We ran LDA on CdZnO<sub>2</sub> (P3m1) (+2% biaxial strain in the (0001) plane) and found that its calculated energy band gap is 0.00 eV.
We ran WC on Rb<sub>4</sub>PCl (P-6m2) (remark: doubtful: the gap is so narrow that the bands may be crossed or inverted) and found that its calculated lowest direct band-gap energy E<sub>dir</sub> is 0.419 eV.
When GeBi<sub>2</sub>Te<sub>4</sub> (R3m) is calculated with HSE03 (remark: doubtful: the step to a band edge, which was taken from another method's bands, may not hold here), the calculated energy band gap is 0.36 eV. Experiment gives GeBi2Te4 (trigonal, R-3m) a band gap of 0.19 eV.
We ran GGA-PBEsol on Ba<sub>2</sub>MnFeO<sub>6</sub> (P4/mmm) and found that its V/N is 11.9 Å³/atom.
When CdZn<sub>4</sub>S<sub>5</sub> (R3m) is calculated with Stillinger-Weber (force field), the elastic modulus C<sub>44</sub> is 24.88 GPa.
When MoTiCN (Pm) is calculated with optB86b-vdW, the density of electronic states g(E) within roughly 0.4 eV on either side of the Fermi level is 0.325 states/eV per atom.
We ran SevenNet-0 (machine-learned potential) on cubic perovskite ScLaO3 (Pm-3m) and found that its VRH shear modulus G is 85.48 GPa, its aggregate Young's modulus Y (VRH) is 218.0 GPa, its elastic modulus C<sub>11</sub> is 313.9 GPa, its elastic modulus C<sub>12</sub> is 85.61 GPa, its elastic modulus C<sub>44</sub> is 70.34 GPa and its ν (Hill average) is 0.275.
When B2 RuAl (Pm-3m) (+1.2% biaxial strain in the (001) plane) is calculated with r²SCAN (remark: without LO-TO splitting), the maximum zone-center phonon frequency (no LO-TO splitting) is 318 cm⁻¹.
We ran GGA-PBEsol on zeta′-Ag<sub>2</sub>Ga (at 3 GPa) and found that its V/N is 15.8 Å³/atom.
When In3GaSbP3 (R3m) (-0.5% biaxial strain in the (0001) plane) is calculated with GGA-PBE, the softest optical mode frequency at q = 0 (negative if unstable) is 54.69 cm⁻¹.
We ran GGA-PBEsol on YScInN<sub>3</sub> (P3m1) and found that its formation energy is -1.24 eV atom⁻¹.
We ran PET-OMat-S (machine-learned potential) on YFeO<sub>3</sub> (Pm-3m) and found that its V/N is 11.6 Å³/atom. In the lab, YFeO3 (Pnma) shows a volume of 11.19 Å³/atom (diffraction).
We ran PW91 on Ba<sub>2</sub>SnTiO<sub>6</sub> (Amm2) (remark: doubtful: it includes the strain energy of another functional's geometry) and found that its formation energy is -2.67 eV atom⁻¹.
When BaSc<sub>2</sub>TiO<sub>6</sub> (R32) is calculated with GGA-PBE, the formation energy is -3.04 eV atom⁻¹.
When InAl<sub>3</sub>N<sub>4</sub> (P3m1) is calculated with GLLB-SC, the calculated lowest direct band-gap energy E<sub>dir</sub> is 2.652 eV.
We ran HSE06@PBE on CsCl-type CsI (Pm-3m) and found that its calculated energy band gap is 4.57 eV. When CsI (Pm-3m) is measured, the band gap is 6.2 eV.